Simulation summary

tetragonal InBi [P4/nmm, tetragonal]
functional: r2SCAN+rVV10
volume: 30.5 Å³/atom
experiment: volume 29.88 Å³/atom (diffraction)